{"compound": "SrCu₃Zn₂", "space_group": "P6/mmm", "method": "r²SCAN", "ab-plane electron-phonon resistivity at 300 K [uOhm cm]": 12.20, "c-axis resistivity due to electron-phonon scattering at 300 K [uOhm cm]": 5.387, "electron-phonon mass enhancement parameter λ": 0.328, "average distance an electron travels between collisions at 300 K [nm]": 13.03}
{"compound": "BaPt2Ga2", "space_group": "I4/mmm", "method": "r²SCAN", "ab-plane electron-phonon resistivity at 300 K [uOhm cm]": 18.72, "c-axis resistivity due to electron-phonon scattering at 300 K [uOhm cm]": 57.54, "electron-phonon mass enhancement parameter λ": 0.594, "average distance an electron travels between collisions at 300 K [nm]": 5.369}
{"compound": "bcc potassium", "system": "+2% (001) biaxial strain", "measured": "unstrained K (Im-3m): resistivity = 6.1 μΩ cm (273 K, bulk metal), resistivity = 6.3 μΩ cm (273 K, ideal part, residual resistivity excluded), electron–phonon coupling constant = 0.13 (empirical, from tunnelling, Tc and specific heat)", "method": "r²SCAN", "ab-plane electron-phonon resistivity at 300 K [uOhm cm]": 3.916, "c-axis resistivity due to electron-phonon scattering at 300 K [uOhm cm]": 3.811, "electron-phonon mass enhancement parameter λ": 0.115, "average distance an electron travels between collisions at 300 K [nm]": 59.74}
{"compound": "TaAl", "space_group": "P4/nmm", "measured": "TaAl (phase not stated): resistivity = 27 μΩ cm", "method": "r²SCAN", "ab-plane electron-phonon resistivity at 300 K [uOhm cm]": 18.51, "c-axis resistivity due to electron-phonon scattering at 300 K [uOhm cm]": 28.80, "electron-phonon mass enhancement parameter λ": 0.508, "average distance an electron travels between collisions at 300 K [nm]": 5.654}
{"compound": "MgCuAl", "space_group": "P6̄2m", "method": "r²SCAN", "ab-plane electron-phonon resistivity at 300 K [uOhm cm]": 11.22, "c-axis resistivity due to electron-phonon scattering at 300 K [uOhm cm]": 7.226, "electron-phonon mass enhancement parameter λ": 0.353, "average distance an electron travels between collisions at 300 K [nm]": 12.92}
{"compound": "Hf₂TiN₂", "space_group": "R3̄m", "system": "in the Hf₂ZrN₂ lattice", "method": "r²SCAN", "ab-plane electron-phonon resistivity at 300 K [uOhm cm]": 115.1, "c-axis resistivity due to electron-phonon scattering at 300 K [uOhm cm]": 63.00, "electron-phonon mass enhancement parameter λ": 0.573, "average distance an electron travels between collisions at 300 K [nm]": 3.021}
{"compound": "Ir3Ga2Al", "space_group": "P4/mmm", "method": "r²SCAN", "ab-plane electron-phonon resistivity at 300 K [uOhm cm]": 11.35, "c-axis resistivity due to electron-phonon scattering at 300 K [uOhm cm]": 11.48, "electron-phonon mass enhancement parameter λ": 0.181, "average distance an electron travels between collisions at 300 K [nm]": 25.36}
{"compound": "Ti₂SiSb₃", "space_group": "P4̄m2", "method": "r²SCAN", "ab-plane electron-phonon resistivity at 300 K [uOhm cm]": 28.22, "c-axis resistivity due to electron-phonon scattering at 300 K [uOhm cm]": 159.1, "electron-phonon mass enhancement parameter λ": 0.305, "average distance an electron travels between collisions at 300 K [nm]": 7.323}
{"compound": "Ir₂PdZn₄", "space_group": "I4/mmm", "method": "r²SCAN", "ab-plane electron-phonon resistivity at 300 K [uOhm cm]": 5.550, "c-axis resistivity due to electron-phonon scattering at 300 K [uOhm cm]": 12.04, "electron-phonon mass enhancement parameter λ": 0.122, "average distance an electron travels between collisions at 300 K [nm]": 33.68}
{"compound": "CaAuAl", "space_group": "P6̄2m", "method": "r²SCAN", "ab-plane electron-phonon resistivity at 300 K [uOhm cm]": 21.15, "c-axis resistivity due to electron-phonon scattering at 300 K [uOhm cm]": 21.10, "electron-phonon mass enhancement parameter λ": 0.382, "average distance an electron travels between collisions at 300 K [nm]": 8.141}
{"compound": "HfZr2VN4", "space_group": "P-6m2", "method": "r²SCAN", "ab-plane electron-phonon resistivity at 300 K [uOhm cm]": 118.1, "c-axis resistivity due to electron-phonon scattering at 300 K [uOhm cm]": 57.21, "electron-phonon mass enhancement parameter λ": 0.743, "average distance an electron travels between collisions at 300 K [nm]": 2.202}
{"compound": "Hf₄ZrCu", "space_group": "P4/mmm", "method": "r²SCAN", "ab-plane electron-phonon resistivity at 300 K [uOhm cm]": 56.59, "c-axis resistivity due to electron-phonon scattering at 300 K [uOhm cm]": 87.94, "electron-phonon mass enhancement parameter λ": 0.761, "average distance an electron travels between collisions at 300 K [nm]": 2.396}
{"compound": "AlLaZnIn2", "space_group": "I4mm", "method": "r²SCAN", "ab-plane electron-phonon resistivity at 300 K [uOhm cm]": 16.20, "c-axis resistivity due to electron-phonon scattering at 300 K [uOhm cm]": 43.00, "electron-phonon mass enhancement parameter λ": 0.209, "average distance an electron travels between collisions at 300 K [nm]": 15.62}
{"compound": "SrAu2Ge2", "space_group": "I4/mmm", "method": "GGA-PBEsol", "ab-plane electron-phonon resistivity at 300 K [uOhm cm]": 18.06, "c-axis resistivity due to electron-phonon scattering at 300 K [uOhm cm]": 43.34, "electron-phonon mass enhancement parameter λ": 0.771, "average distance an electron travels between collisions at 300 K [nm]": 5.557}
{"compound": "TaIr3", "space_group": "P63/mmc", "system": "on the lattice of TaNi3", "method": "r²SCAN", "ab-plane electron-phonon resistivity at 300 K [uOhm cm]": 4.399, "c-axis resistivity due to electron-phonon scattering at 300 K [uOhm cm]": 3.319, "electron-phonon mass enhancement parameter λ": 0.153, "average distance an electron travels between collisions at 300 K [nm]": 33.18}
{"compound": "HfTiZrPd", "space_group": "P4mm", "method": "r²SCAN", "ab-plane electron-phonon resistivity at 300 K [uOhm cm]": 41.08, "c-axis resistivity due to electron-phonon scattering at 300 K [uOhm cm]": 55.77, "electron-phonon mass enhancement parameter λ": 0.559, "average distance an electron travels between collisions at 300 K [nm]": 3.105}
{"compound": "Ti₂PtPdGa₂", "space_group": "P6̄m2", "method": "r²SCAN", "ab-plane electron-phonon resistivity at 300 K [uOhm cm]": 45.55, "c-axis resistivity due to electron-phonon scattering at 300 K [uOhm cm]": 15.16, "electron-phonon mass enhancement parameter λ": 0.552, "average distance an electron travels between collisions at 300 K [nm]": 3.938}
{"compound": "SrY₃Zn₂", "space_group": "P4/mmm", "system": "in the SrCa₃Zn₂ lattice", "method": "GGA-PBEsol", "ab-plane electron-phonon resistivity at 300 K [uOhm cm]": 96.97, "c-axis resistivity due to electron-phonon scattering at 300 K [uOhm cm]": 337.2, "electron-phonon mass enhancement parameter λ": 0.773, "average distance an electron travels between collisions at 300 K [nm]": 1.562}
{"compound": "TaCuGe2", "space_group": "P4/nmm", "method": "GGA-PBEsol", "remark": "doubtful", "ab-plane electron-phonon resistivity at 300 K [uOhm cm]": 50.41, "c-axis resistivity due to electron-phonon scattering at 300 K [uOhm cm]": 114.6, "electron-phonon mass enhancement parameter λ": 0.242, "average distance an electron travels between collisions at 300 K [nm]": 7.944}
{"compound": "CuAl₅", "space_group": "P4/mmm", "method": "r²SCAN", "ab-plane electron-phonon resistivity at 300 K [uOhm cm]": 3.805, "c-axis resistivity due to electron-phonon scattering at 300 K [uOhm cm]": 5.352, "electron-phonon mass enhancement parameter λ": 0.382, "average distance an electron travels between collisions at 300 K [nm]": 16.79}
{"compound": "LaNi₂P₂", "space_group": "I4/mmm", "system": "under 2.5 GPa pressure", "measured": "LaNi2P2 (I4/mmm) at ambient pressure: resistivity = 152 μΩ cm (polycrystal, 300 K, four-probe ac)", "method": "GGA-PBEsol", "ab-plane electron-phonon resistivity at 300 K [uOhm cm]": 26.06, "c-axis resistivity due to electron-phonon scattering at 300 K [uOhm cm]": 15.79, "electron-phonon mass enhancement parameter λ": 0.318, "average distance an electron travels between collisions at 300 K [nm]": 8.273}
{"compound": "dizirconium silicide (Zr₂Si)", "space_group": "P6₃/mmc", "measured": "Zr2Si (tetragonal, I4/mcm): resistivity = 49.4 μΩ cm", "method": "GGA-PBEsol", "ab-plane electron-phonon resistivity at 300 K [uOhm cm]": 60.58, "c-axis resistivity due to electron-phonon scattering at 300 K [uOhm cm]": 19.45, "electron-phonon mass enhancement parameter λ": 0.201, "average distance an electron travels between collisions at 300 K [nm]": 9.033}
{"compound": "WRh₂Al", "space_group": "P4/mmm", "method": "r²SCAN", "ab-plane electron-phonon resistivity at 300 K [uOhm cm]": 9.163, "c-axis resistivity due to electron-phonon scattering at 300 K [uOhm cm]": 5.771, "electron-phonon mass enhancement parameter λ": 0.217, "average distance an electron travels between collisions at 300 K [nm]": 24.18}
{"compound": "TiIrAl", "space_group": "P-62m", "method": "GGA-PBEsol", "remark": "doubtful", "ab-plane electron-phonon resistivity at 300 K [uOhm cm]": 91.31, "c-axis resistivity due to electron-phonon scattering at 300 K [uOhm cm]": 172.0, "electron-phonon mass enhancement parameter λ": 0.263, "average distance an electron travels between collisions at 300 K [nm]": 5.268}